Computed values

r2SCAN meta-GGA run on W4Tc (space group I4/m) finished: atomic volume = 15.6 Å³/atom
r2SCAN meta-GGA run on Ca2ZrO3 (space group P1) finished: atomic volume = 14.4 Å³/atom
r2SCAN meta-GGA run on Ti3Mn3SnGe2 (space group P-62m) finished: atomic volume = 16.4 Å³/atom
r2SCAN meta-GGA run on full-Heusler Ru2VSi finished: atomic volume = 12.8 Å³/atom
HSE06 hybrid DFT run on BiRuO4 (space group P1) finished: atomic volume = 12.6 Å³/atom
r2SCAN meta-GGA run on RuAl2Ge (space group Pna21), no spin finished: atomic volume = 15.6 Å³/atom
r2SCAN meta-GGA run on Ti3W2B4C3 (space group P-6m2) finished: atomic volume = 9.5 Å³/atom
r2SCAN+U run on spinel LiV2O4 finished: atomic volume = 10.0 Å³/atom; vs expt.: volume 10.00 Å³/atom (295 K, diffraction)